Computed values

[PBE] ReAl6 (Cmcm, No. 63), +2.4% uniaxial strain parallel to [100]: computed energy gap = 0.00 eV [measured: unstrained ReAl6 (Cmcm): band gap = 0 eV (a metal, no gap)]
[LDA] inverse spinel Fe3O4 (remark: not the ground state): net magnetic moment μ = 1.98 μB per atom [measured: saturation moment per atom = 0.586 μB (magnetite, 0 K)]
[PBEsol] Ba2AlTaO6 (P4/mmm, No. 123), +2% (001) biaxial strain (remark: without LO-TO splitting): highest optical phonon frequency at Γ = 728 cm-1
[PBE] CrTiCN (Cm, No. 8), at p = 4.5 GPa: mean density of states in a window of roughly ±0.4 eV centred on E_F = 0.360 states/eV per atom, largest atomic spin magnetic moment = 1.516 μB
[SevenNet-l3i5 (machine-learned potential)] Hf4CrN5 (I4/m): wavenumber of the lowest-lying optical phonon at the Brillouin zone centre (negative if imaginary) = -98.18 cm-1
[PBEsol] TaAg3 (Pm-3m, No. 221), cell parameters taken from TaRu3: computed energy gap = 0.00 eV
[PBE] rocksalt ScN (Fm-3m, No. 225): mean density of states in a window of roughly ±0.2 eV centred on E_F = 0.025 states/eV per atom
[rigid-ion Morse (force field)] ordered Ba0.75Sr0.25SnO3 (Pmm2, No. 25), -1.2% uniaxial strain parallel to [100] (remark: doubtful): energy relative to the unstrained structure = 1.492 meV per atom, uniaxial stress (tension positive) = -2.881 GPa
[r2SCAN+D3(BJ)] In4N3P (P-43m, No. 215): V/N = 17.6 Å³/atom
[MACE-MPA-0 (machine-learned potential)] Sc2AuCdGe2 (Pmm2, No. 25): formation energy per atom = -0.48 eV/atom
[r²SCAN] AlGaHfMoO8 (Cm, No. 8), +1.2% (010) biaxial strain (remark: doubtful): m_h* (harmonic average over directions) = 6.968 m₀
[HSE06] ordered W0.5Mo0.5Se1.5Te0.5 (P3m1, No. 156), +2% (0001) biaxial strain: computed direct gap E_g,dir = 0.895 eV
[PBEsol] Cd2ZnSeTe2 (P3m1, No. 156), +1.5% (0001) biaxial strain: out-of-plane strain normal to (0001) = -1.152 %
[r2SCAN0] Ce3ZrO8 (C2/c, No. 15), +2.4% (010) biaxial strain: computed direct gap E_g,dir = 4.498 eV
[r²SCAN] ScBN2 (C2/m, No. 12): mean density of states in a window of roughly ±0.2 eV centred on E_F = 0.066 states/eV per atom
[PBEsol] CuZr (Pm-3m), +1.5% biaxial strain in the (111) plane: V/N = 17.2 Å³/atom
[PET-OMat-S (machine-learned potential)] WTiCN (R3m, No. 160) (remark: without LO-TO splitting): highest optical phonon frequency at Γ = 702 cm-1
[PBE] ordered GaP0.25As0.5Sb0.25 (Amm2, No. 38), -2% uniaxial strain parallel to [010]: lattice parameter a = 4.110 Å, b = 8.064 Å, c-axis length = 11.71 Å, density = 4.974 g/cc, average nearest-neighbor distance = 2.452 Å, minimum distance from Sb to its nearest neighbors = 2.588 Å
[PBE+rVV10L] Zr4C3N (R-3m, No. 166): V/N = 12.8 Å³/atom
[PBE] ordered Hf0.5Ti0.5VO4 (Cmm2, No. 35), -2.4% uniaxial strain parallel to [100]: V/N = 10.9 Å³/atom
[PBE] Ba2Ti2N3F3 (Cm, No. 8) (remark: doubtful): mean density of states in a window of roughly ±0.2 eV centred on E_F = 0.266 states/eV per atom
[SevenNet-l3i5 (machine-learned potential)] Ag5CuSn6 (P-3m1, No. 164): V/N = 23.2 Å³/atom
[PBE] TiSi (Cmmm, No. 65): mean density of states in a window of roughly ±0.2 eV centred on E_F = 0.571 states/eV per atom
[r²SCAN] Hf2VWMn4 (R-3m, No. 166) (remark: doubtful): net magnetic moment μ = 0.08 μB per atom
[PBE] AuBS2 (I-42d, No. 122), cell parameters taken from AgBS2: average nearest-neighbor distance = 2.111 Å, mean bond length between the Au site and its 4 nearest neighbours = 2.548 Å
[PBE] ordered PbZr0.5Ti0.5O3 (P21/c, No. 14) (remark: doubtful: it includes the strain energy of another functional's geometry): formation energy per atom = -2.40 eV/atom
[PBE+D3(BJ)] SnCdO2 (Cm, No. 8), cell parameters taken from SnZnO2: computed energy gap = 1.31 eV
[MACE-MPA-0 (machine-learned potential)] Ta2Nb3As5 (C2/m): B_0 = 136 GPa
[WC] PtCu (P4/mmm, No. 123), at p = 6 GPa: V/N = 13.0 Å³/atom
[PET-OMat-S (machine-learned potential)] Nb3Zr2N5 (R-3m): V/N = 11.5 Å³/atom
[SevenNet-l3i5 (machine-learned potential)] SnO2 (P42/nmc, No. 137): V/N = 11.9 Å³/atom [measured: SnO2 (P42/mnm): volume = 11.92 Å³/atom (diffraction)]
[MACE-MPA-0 (machine-learned potential)] Ru2Co3Au3 (P4mm, No. 99) (remark: without LO-TO splitting): highest optical phonon frequency at Γ = 196 cm-1